{"compound": "B2 RuAl", "space_group": "Pm-3m", "system": "-2.4% (001) biaxial strain", "method": "MACE-MPA-0 (machine-learned potential)", "cell volume per atom [A^3/atom]": 13, "observed": "unstrained RuAl (Pm-3m): volume = 13.39 Å³/atom (diffraction)"}
{"compound": "NiAg3", "space_group": "Pm-3m", "method": "GGA-PBEsol", "remark": "doubtful", "density of states within about 0.2 eV of the Fermi energy [states/eV per atom]": 0.618}
{"compound": "fcc Ta", "method": "GGA-PBEsol", "density of states within about 0.2 eV of the Fermi energy [states/eV per atom]": 1.203, "mean magnitude of the group velocity on the Fermi surface [10⁵ m/s]": 5.704}
{"compound": "WAsBr", "space_group": "P-6m2", "method": "rSCAN", "remark": "doubtful: it includes the strain energy of another functional's geometry", "formation energy [eV atom⁻¹]": 0.2}
{"compound": "orthorhombic SiS2", "space_group": "Ibam", "system": "+2.4% biaxial strain in the (001) plane", "method": "PBE+D3(BJ)", "distance from Si to its farthest first-shell neighbor [Å]": 2.143, "perpendicular strain ε_⊥ along the (001) normal [%]": -0.015}
{"compound": "ScGaO3", "space_group": "C2/m", "method": "GGA-PBE", "remark": "doubtful: it includes the strain energy of another functional's geometry", "formation energy [eV atom⁻¹]": -2.6}
{"compound": "KCuO", "space_group": "P4/mmm", "method": "DFT-LDA", "theoretical E_gap [eV]": 0.4}
{"compound": "Ta3Sn", "space_group": "Pm-3n", "method": "vdW-DF-C09", "density of states within about 0.2 eV of the Fermi energy [states/eV per atom]": 1.143}
{"compound": "Ca2Si2AsP2Cl3", "space_group": "Cm", "method": "MACE-MPA-0 (machine-learned potential)", "cell volume per atom [A^3/atom]": 25}
{"compound": "IrNiGeSi", "space_group": "Pmc2_1", "method": "MACE-MPA-0 (machine-learned potential)", "formation energy [eV atom⁻¹]": -0.4}
{"compound": "alpha-V2O5", "system": "at a pressure of 0.5 GPa", "method": "r2SCAN+D3(BJ)-ATM", "theoretical lowest direct bandgap [eV]": 2.390, "observed": "V2O5 (Pmmn) at ambient pressure: smallest direct gap = 2.3 eV (powder, diffuse reflectance)"}
{"compound": "TaCu", "space_group": "R-3m", "system": "+2.25% (0001) biaxial strain", "method": "GGA-PBEsol", "cell volume per atom [A^3/atom]": 16}
{"compound": "Sr2HfSnO6", "space_group": "I4/m", "method": "PBE0", "theoretical E_gap [eV]": 6.7}
{"compound": "fluorite-type Al2Cu", "method": "SCAN", "density of states within about 0.2 eV of the Fermi energy [states/eV per atom]": 0.268, "mean magnitude of the group velocity on the Fermi surface [10⁵ m/s]": 11.97}
{"compound": "MgGeN2", "space_group": "P2_1/c", "system": "+1% (010) biaxial strain", "method": "PET-OMAD-S (machine-learned potential)", "ΔE vs. the undeformed cell [meV/atom]": 1.455, "mean in-plane stress (negative in compression) [GPa]": 1.933}
{"compound": "Ga6AlSb7", "space_group": "R3m", "system": "+2.4% uniaxial strain along [0001], other dimensions held", "method": "PET-OMat-S (machine-learned potential)", "ΔE vs. the undeformed cell [meV/atom]": 4.766, "applied uniaxial stress (σ > 0 for tension) [GPa]": 2.060}
{"compound": "Hf2MoRu3Si3", "space_group": "Amm2", "method": "PET-OMAD-S (machine-learned potential)", "remark": "without LO-TO splitting", "highest phonon wavenumber at q = 0 (without LO–TO splitting) [cm^-1]": 433}
{"compound": "ScNb2AsS4", "space_group": "P-3m1", "method": "LAK", "theoretical E_gap [eV]": 0.0}
{"compound": "PbZnS2", "space_group": "R-3m", "method": "GGA-PBE", "formation energy [eV atom⁻¹]": -0.5}
{"compound": "LiAgH2", "space_group": "Pmn2_1", "method": "GGA-PBEsol", "m_e* [mₑ]": 0.25}
{"compound": "Nb2Te3Se", "system": "sheet", "method": "r2SCAN meta-GGA", "remark": "doubtful: it includes the strain energy of another functional's geometry", "formation energy [eV atom⁻¹]": -0.6}
{"compound": "WMoS4", "system": "sheet", "method": "r2SCAN meta-GGA", "electron affinity [eV]": 4.3}
{"compound": "CdI2-type PtSe2", "method": "vdW-DF-cx", "cell volume per atom [A^3/atom]": 21, "observed": "volume = 20.18 Å³/atom (diffraction)"}
{"compound": "BiSbSe3", "space_group": "R3m", "system": "-0.5% uniaxial deformation along [11-20]", "method": "MACE-MPA-0+D3(BJ) (machine-learned potential)", "ΔE vs. the undeformed cell [meV/atom]": 0.091, "applied uniaxial stress (σ > 0 for tension) [GPa]": -0.218}
{"compound": "Ga6TeSe2S3", "space_group": "Cm", "method": "PBE+D3(BJ)", "cell volume per atom [A^3/atom]": 24}
{"compound": "Pb3S2Se", "space_group": "P-3m1", "method": "r2SCAN meta-GGA", "G_VRH [GPa]": 31.14, "isotropic Young's modulus in the Voigt–Reuss–Hill (VRH) scheme [GPa]": 78.73, "stiffness matrix element C11 [GPa]": 94.95, "stiffness matrix element C12 [GPa]": 29.68, "stiffness matrix element C13 [GPa]": 42.42}
{"compound": "Lu2HgS4", "space_group": "Fd-3m", "method": "GGA-PBEsol", "cell volume per atom [A^3/atom]": 24}
{"compound": "GaAlN2", "space_group": "Ima2", "method": "GGA-PBEsol", "remark": "doubtful: it includes the strain energy of another functional's geometry", "total energy with respect to the P-4m2-ordered phase [meV/atom]": 1.679}
{"compound": "SnZn3O4", "space_group": "P3m1", "method": "GGA-PBE", "remark": "doubtful: the gap is so narrow that the bands may be inverted", "m_e* [mₑ]": 0.20}
{"compound": "Zr2SSe3", "space_group": "P3m1", "method": "PBE+D3(BJ)", "theoretical E_gap [eV]": 0.0}
{"compound": "Li4CaN2", "space_group": "I4_1/amd", "system": "ε_biax = +2.4% in the (001) plane, all other strains zero", "method": "SevenNet-l3i5 (machine-learned potential)", "ΔE vs. the undeformed cell [meV/atom]": 6.353, "mean in-plane stress (negative in compression) [GPa]": 3.069}
{"compound": "W2S3Se", "system": "nanosheet, uniaxial ε = +3% along the shortest lattice translation", "method": "HSE06@PBE", "remark": "doubtful", "electron affinity [eV]": 3.2}